First-principles data

We ran r2SCAN+D3(BJ) on TiS₂ (titanium sulfide) (No. 186) and found that its formation energy is -1.6 eV/atom. As measured, TiS2 (P-3m1) has a formation enthalpy of -426.9 kJ/mol (powder, combustion calorimetry).
We ran HSE06 on V_{Zr}× (site 2 of 2) in ScHfZr₆ intermetallic (No. 187) (relative to the pure elements, supercell of 24 atoms) (remark: doubtful: it includes the strain energy of another functional's geometry) and found that its defect formation energy is 2.8 eV.
We ran v2-sregTM on a (010) slab of Y₂Ni₂Sn intermetallic (No. 71) (thickness t = 8.3 Å) and found that its E_vac − EF is 4.0 eV.
When Y₄Ni₆TlInGe₈ (No. 121) is calculated with HSE12, the volume is 17 Å3/atom.
We ran LDA on Ba2CN2Br2 (C2/m) and found that its calculated Eg^dir is 3.753 eV.
When a (112̄0) slab of Nb₂AuC (niobium gold carbide) (No. 160) (thickness t = 9.4 Å) is calculated with r²SCAN, the E_vac − EF is 3.4 eV.
We ran r²SCAN on V_{Lu}× in zircon-type LuCrO₄ (36-site supercell) and found that its average outward displacement of the defect's nearest neighbors is 0.110 angstrom and its max. displacement of host atoms is 0.177 angstrom.
When a (112̄0) slab of IrPd₅ intermetallic (No. 187) (thickness t = 4.1 Å) is calculated with GGA-PBEsol, the mean density of states in a window of roughly ±0.2 eV centred on EF is 1.904 states/eV per atom.
We ran GGA-PBEsol on Mg_{Na} (6-fold site) in Fr₂Na₃I₅ (francium sodium iodide) (No. 12) (1/9 substitution) and found that its substitutional energy is 2.1 eV.
We ran GGA-PBEsol on V_{H}× in a sheet of LaHI₂ (64-site supercell) and found that its VBM depth below vacuum is 4.2 eV.
When Zr_{W} in hexagonal Laves phase Be₂W (1/12 substitution) is calculated with LDA, the mean density of states in a window of roughly ±0.4 eV centred on EF is 0.304 states/eV per atom.
We ran r²SCAN on a (110) slab of La₆Co₂N (lanthanum cobalt nitride) (No. 12) (thickness t = 3.7 Å) and found that its surface energy per unit area is 0.7 J m⁻².
When Zn₂Cr₃GaSe₈ (zinc chromium gallium selenide) (No. 166) is calculated with LDA (remark: not the ground state), the maximum local spin moment is 2.735 μ_B.
We ran r²SCAN on Ge_{Al} (site 1 of 4) in Mg₃LaAl₈ intermetallic (No. 156) (Ge doping level: 12.5%) and found that its mean density of states in a window of roughly ±0.4 eV centred on EF is 0.416 states/eV per atom.
When Ta₂WGe₃Si₃ (No. 5) is calculated with GGA-PBEsol, the Debye temperature from elastic constants is 482.4 K.
When Ge substituting for As in MgPd7As2Te2 (I4/mmm) (1 in 4) is calculated with r²SCAN, the unit-cell edge length a is 3.945 angstrom, the lattice constant c is 29.35 angstrom, the average distance from the dopant site to its 5 nearest neighbors is 2.450 angstrom and the change in cell volume per atom is 0.075 %.